First-principles data

hexagonal ditungsten trinitride was studied in HSE06+D3(BJ) (remark: without LO-TO splitting), where its highest zone-center phonon equals 741 cm⁻¹.

Within HSE, monoclinic Al2In4AsPSb4 [C2] (at 2 GPa) (remark: without LO-TO splitting) is found to have a highest zone-center phonon of 360 cm⁻¹.

monoclinic ordered Cd0.25Zn0.75S0.5Se0.5 [Pm] was studied in r²SCAN (remark: without LO-TO splitting), where its highest zone-center phonon equals 319 cm⁻¹.

Within r²SCAN, orthorhombic Sr2Ag intermetallic [Pnnm] (remark: without LO-TO splitting) is found to have a highest zone-center phonon of 124 cm⁻¹.

orthorhombic Rb3CuI2 (rubidium copper iodide) [Immm] was studied in MACE-MPA-0 (machine-learned potential) (remark: without LO-TO splitting), where its highest zone-center phonon equals 80 cm⁻¹.

rhombohedral CaMnF6 (calcium manganese fluoride) [R-3] (-4.5% uniaxial strain along [0001]) was studied in HISS (remark: without LO-TO splitting), where its highest zone-center phonon equals 682 cm⁻¹.

MgAg2SiSe4 [I-42m] (+3% uniaxial strain along [001], other dimensions held) was studied in HSE (remark: without LO-TO splitting), where its highest zone-center phonon equals 416 cm⁻¹.

As measured, MgLa2SnO6 (P21/c) has a highest zone-centre phonon of 668.6 cm⁻¹ (powder, Raman). Within GGA-PBEsol, MgLa2SnO6 [R-3] (remark: without LO-TO splitting) is found to have a highest zone-center phonon of 664 cm⁻¹.

rhombohedral BeHg2Zn2Te5 (beryllium mercury zinc telluride) [R3m] was studied in PET-OMat-S (machine-learned potential) (remark: without LO-TO splitting), where its highest zone-center phonon equals 460 cm⁻¹.

Within LDA, orthorhombic ordered AlAs0.75Sb0.25 [Amm2] (remark: without LO-TO splitting) is found to have a highest zone-center phonon of 381 cm⁻¹.

Within SevenNet-l3i5 (machine-learned potential), tetragonal CoRh2Pd intermetallic [I-4m2] (remark: without LO-TO splitting) is found to have a highest zone-center phonon of 189 cm⁻¹.

trigonal InGeCrF6 [P3] (+0.75% uniaxial strain along [11-20]) was studied in rVV10 (remark: without LO-TO splitting), where its highest zone-center phonon equals 533 cm⁻¹.

tetragonal BaAlGaTe4 (barium aluminum gallium telluride) [P-42m] was studied in r²SCAN (remark: without LO-TO splitting), where its highest zone-center phonon equals 331 cm⁻¹.

Within HSE, trigonal WNbMo4 intermetallic [P-3m1] (remark: without LO-TO splitting) is found to have a highest zone-center phonon of 258 cm⁻¹.

Within GGA-PBEsol, monoclinic CuNbO3 (copper niobium oxide) [C2/m] (+1.5% biaxial strain in the (100) plane) (remark: without LO-TO splitting) is found to have a highest zone-center phonon of 880 cm⁻¹.

rhombohedral SbAsN6 [R3] (+1.5% uniaxial strain along [11-20]) was studied in r²SCAN+D4 (remark: without LO-TO splitting), where its highest zone-center phonon equals 899 cm⁻¹.

Within HSE, cubic Pt2AgSn intermetallic [Fm-3m] (remark: without LO-TO splitting) is found to have a highest zone-center phonon of 160 cm⁻¹.

Within PET-OMat-S (machine-learned potential), hexagonal Sn2CGe [P63mc] (remark: without LO-TO splitting) is found to have a highest zone-center phonon of 481 cm⁻¹.

trigonal ordered Mg0.5Cd0.5S0.5Se0.5 [P3m1] (at 2 GPa) was studied in PET-OMat-S (machine-learned potential) (remark: without LO-TO splitting), where its highest zone-center phonon equals 315 cm⁻¹.

W2MoGeC4 [P3m1] (+0.5% biaxial strain in the (11-20) plane) was studied in GGA-PBEsol (remark: without LO-TO splitting), where its highest zone-center phonon equals 727 cm⁻¹.

Within GGA-PBEsol, cubic LiKSeO4 [F-43m] (remark: without LO-TO splitting) is found to have a highest zone-center phonon of 903 cm⁻¹.

Within PET-OMAD-S (machine-learned potential), cubic Cu3AsS4 [P-43m] (+2.4% biaxial strain in the (001) plane) (remark: without LO-TO splitting) is found to have a highest zone-center phonon of 315 cm⁻¹.

Within SevenNet-0 (machine-learned potential), orthorhombic Ti5Ga intermetallic [Cmmm] (+3% uniaxial strain along [001]) (remark: doubtful: it relaxed to a cell whose proportions differ from the given one's by over 8%; without LO-TO splitting) is found to have a highest zone-center phonon of 178 cm⁻¹.

tetragonal IrLaSiO [P4/nmm] was studied in MACE-MPA-0 (machine-learned potential) (remark: without LO-TO splitting), where its highest zone-center phonon equals 594 cm⁻¹.

HfRuSi [Pnma] was studied in GGA-PBEsol (remark: without LO-TO splitting), where its highest zone-center phonon equals 410 cm⁻¹.

Within r²SCAN, Sc4InN5 [Immm] (remark: without LO-TO splitting) is found to have a highest zone-center phonon of 638 cm⁻¹.

Within LDA, rhombohedral LiScSn2O6 (lithium scandium tin oxide) [R3] (+2.4% uniaxial strain along [0001]) (remark: without LO-TO splitting) is found to have a highest zone-center phonon of 658 cm⁻¹.

Within GFN1-xTB (tight binding), tetragonal B3N2P [I-4m2] (remark: without LO-TO splitting) is found to have a highest zone-center phonon of 989 cm⁻¹.

Within WC, tetragonal ordered Cs0.5Rb1.5Te [P-4m2] (remark: without LO-TO splitting) is found to have a highest zone-center phonon of 85 cm⁻¹.

monoclinic ordered Na1.5Rb0.5AgBi [Pm] was studied in HSE (remark: without LO-TO splitting), where its highest zone-center phonon equals 171 cm⁻¹.

Within r²SCAN, ScCo4Au [F-43m] (remark: without LO-TO splitting) is found to have a highest zone-center phonon of 306 cm⁻¹.

tetragonal WRuIr2 intermetallic [I-4m2] was studied in PET-OMat-S (machine-learned potential) (remark: without LO-TO splitting), where its highest zone-center phonon equals 174 cm⁻¹.